- Sn3GeSi in R3m, no. 160, +1.8% shear strain between [1-100] and [0001]: GFN1-xTB (tight binding) strain-induced change in total energy 0.540 meV/atom, shearing stress 0.334 GPa
- monoclinic sodium azide: r2SCAN+D3(BJ) average electronic part of the relative permittivity 2.369, n_avg (long-wavelength limit, mean over directions) 1.539 [experiment: NaN3 (R-3m): electronic permittivity = 2.2, refractive index = 1.52 (along c)]
- VCo2Al in Fm-3m: r²SCAN (remark: without LO-TO splitting) highest phonon wavenumber at q = 0 (without LO–TO splitting) 364 cm⁻¹
- hafnium titanium nitride Hf2TiN3 in Immm, no. 71: GGA-PBEsol volume per atom 10.8 Å³ per atom
- cadmium zinc telluride CdZn2Te3 in P3m1, no. 156, at 1.5 GPa: HSE06 (remark: without LO-TO splitting) highest phonon wavenumber at q = 0 (without LO–TO splitting) 193 cm⁻¹
- intermetallic MoPt2Ni in P4/mmm, no. 123: r2SCAN+rVV10 formation enthalpy -0.10 eV per atom
- TaPt2Ag in I4/mmm, on the lattice of HfPt2Ag: BEEF-vdW D(E) averaged from about 0.2 eV below to about 0.2 eV above EF 0.614 states/eV per atom, Fermi-surface average of vF 2.436 10⁵ m/s, isotropically averaged Drude plasma energy 2.694 eV, intraband plasma frequency ωp (E ∥ ab) 2.734 eV, unscreened plasma frequency along c 2.612 eV, product of resistivity and electron mean free path, averaged over directions 24.36 10⁻¹⁶ Ω m²
- Ba3STe2 in P-3m1, no. 164: GLLB-SC CBM effective mass 0.41 m_e
- indium aluminum phosphide InAlP2 in P3m1, no. 156, -2.25% uniaxial strain along [0001]: QSGW calculated band gap 2.52 eV [experiment: Al0.5In0.5P (alloy, F-43m): smallest direct gap = 2.69 eV (film, 5 K)]
- Cd4ZnSe2Te3 in R3m, no. 160: GGA-PBEsol bulk elastic modulus 45 GPa
- intermetallic LaPtNiGa in R3m, no. 160: HISS+SOC calculated band gap 0.00 eV
- MgNiCuZn in F-43m: PET-OMat-S (machine-learned potential) (remark: without LO-TO splitting) highest phonon wavenumber at q = 0 (without LO–TO splitting) 300 cm⁻¹
- tantalum silicide TaSi in I4_1md, no. 109, on the lattice of TaAs: r²SCAN (remark: without LO-TO splitting) highest phonon wavenumber at q = 0 (without LO–TO splitting) 368 cm⁻¹
- CsGeSb in P3m1, no. 156: MACE-MPA-0 (machine-learned potential) (remark: without LO-TO splitting) highest phonon wavenumber at q = 0 (without LO–TO splitting) 186 cm⁻¹
- LaY3Sb2Se2 in Pm, no. 6, -1.5% biaxial strain in the (100) plane, other dimensions held: GGA-PBEsol D(E) averaged from about 0.2 eV below to about 0.2 eV above EF 0.402 states/eV per atom, strain-induced change in total energy 6.127 meV/atom, average of the two in-plane principal stresses (tension taken as positive) -2.518 GPa
- hafnium manganese cobalt germanide HfMnCoGe in F-43m, no. 216: GAM min. optical phonon freq. at Γ (imag. as negative) 198.1 cm⁻¹
- intermetallic HfRuRhGa in F-43m, no. 216, +1.5% biaxial strain in the (001) plane: r²SCAN D_calc 12.18 g/cm3, mean NN distance 2.716 Å, minimum distance from Rh to its nearest neighbors 2.716 Å, longest center-to-vertex distance in the Rh coordination polyhedron 2.716 Å, (001) out-of-plane strain -1.136 %
- Sr2PtO4 in Imma: r2SCAN+rVV10 calculated band gap 1.31 eV
- Sn3Ge4C in P3m1, no. 156, at 1.5 GPa: r²SCAN cell length a 4.018 Å, lattice parameter c 13.44 Å, D_calc 5.820 g/cm3, mean NN distance 2.373 Å, minimum distance from C to its nearest neighbors 2.006 Å, longest center-to-vertex distance in the C coordination polyhedron 2.006 Å
- NaCaTeI in R3m, no. 160: SCAN (remark: doubtful: it includes the strain energy of another functional's geometry) formation enthalpy -1.64 eV per atom
- lithium hexafluorogermanate in P-31m, no. 162: GGA-PBEsol volume per atom 9.8 Å³ per atom [experiment: Li2GeF6 (P321): volume = 10.48 Å³/atom (diffraction)]
- barium arsenide Ba2As in I4/mmm, no. 139, +3% biaxial strain in the (100) plane: MACE-MPA-0 (machine-learned potential) volume per atom 40.5 Å³ per atom [experiment: unstrained Ba2As (I4/mmm): volume = 38.07 Å³/atom (diffraction)]
- intermetallic Ti2NbAl9 in Fmmm, no. 69: LDA (remark: doubtful: it includes the strain energy of another functional's geometry) formation enthalpy -0.43 eV per atom
- Au5Sn in R32, at 20 GPa: r²SCAN min. optical phonon freq. at Γ (imag. as negative) 53.70 cm⁻¹